BN (P-6m2), -1.5% uniaxial strain along [1-100] by r²SCAN+rVV10 → calculated band gap 4.9 eV [observed: unstrained BN (P-6m2): optical gap = 6.04 eV (deep-UV cryogenic micro-photoluminescence of the exciton)]
Sr$_2$AsCl (R-3m) by DFT-PBEsol → elastic Debye temperature 232.5 K